First-principles data

When monoclinic CrTiNb₂N₄ in P2/m, #10 is calculated with HSEsol, the max. atomic spin moment m_s is 2.381 μ_B. When MgO in Fm-3m (+2.4% biaxial strain in the (111) plane) is calculated with DFT-PBE (remark: without LO-TO splitting), the top zone-centre optical mode is 335 cm^-1. As measured, unstrained MgO (rocksalt, Fm-3m) has a highest zone-centre phonon of 396 cm⁻¹ (single crystal, 300 K, infrared spectroscopic ellipsometry). When RuFe3Pb4 in R3 is calculated with DFT (LDA), the E_form is 0.57 eV atom⁻¹. When tetragonal lanthanum oxychloride in P4/nmm, #129 (constrained to the YOCl lattice) is calculated with DFT-PBE, the average nearest-neighbour interatomic distance is 2.543 Å and the average distance from the La site to its 4 nearest neighbors is 2.322 Å. We ran DFT-PBE on orthorhombic CdMg₂O₃ in Immm, #71 and found that its crystal density is 5.214 g/cm3, its average nearest-neighbour interatomic distance is 2.134 Å, its a-axis length is 3.118 Å, its b-axis length is 4.502 Å, its c is 9.484 Å and its average distance from the Cd site to its 6 nearest neighbors is 2.321 Å. When tetragonal tungsten trisulfide in P4/ncc, #130 is calculated with DFT-HSE06, the theoretical bandgap energy is 1.46 eV. We ran DFT-PBEsol on CoPdSi2 in P21 and found that its average volume per atom is 12.2 A^3/atom. We ran DFT-PBE on orthorhombic potassium thioantimonate (+1% equibiaxial strain in (001)) and found that its theoretical bandgap energy is 2.18 eV. When rhombohedral ordered Cd₀.₅Zn₀.₅GeO₃ in R3, #146 is calculated with DFT-PBEsol (remark: doubtful: it includes the strain energy of another functional's geometry), the E_form is -1.59 eV atom⁻¹. When hexagonal InLa₂ in P6₃/mmc, #194 (+1% equibiaxial strain in (0001)) is calculated with DFT-r2SCAN, the density of states within about 0.2 eV of the Fermi energy is 1.387 states/eV per atom, the total energy per atom referenced to zero strain is 1.915 meV per atom and the mean in-plane stress (negative in compression) is 0.911 GPa. When orthorhombic SnNiCuPd in Pmn2₁, #31 is calculated with DFT-PBE, the crystal density is 9.837 g/cm3, the average nearest-neighbour interatomic distance is 2.683 Å, the a-axis length is 4.426 Å, the b-axis length is 4.772 Å, the c is 5.553 Å and the average distance from the Pd site to its 12 nearest neighbors is 2.756 Å. We ran DFT-r2SCAN on orthorhombic PtIrTaW in Pmm2, #25 (under 4 GPa pressure) and found that its density of states within about 0.2 eV of the Fermi energy is 0.631 states/eV per atom and its ⟨v_F⟩ is 4.395 10⁵ m/s. When AlBN2 in P3m1 (-2.4% biaxial strain in the (0001) plane, other dimensions held) is calculated with DFT-PBEsol, the softest optical mode frequency at q = 0 (negative if unstable) is 298.0 cm^-1 and the ε_∞ (isotropic average) is 4.930. When Cd3Ga2SnO8 in Cm (-1% biaxial strain in the (100) plane) is calculated with DFT-PBE (remark: doubtful), the m_h* (harmonic average over directions) is 1.457 m0. When monoclinic ordered PbGe₁.₅Si₁.₅ in Cm, #8 is calculated with DFT-PBEsol, the average volume per atom is 25.4 A^3/atom. We ran PET-MAD-S 1.6 (machine-learned potential) on monoclinic ordered Cd₀.₇₅Zn₀.₂₅S₀.₇₅Se₀.₂₅ in Pm, #6 and found that its softest optical mode frequency at q = 0 (negative if unstable) is 41.32 cm^-1.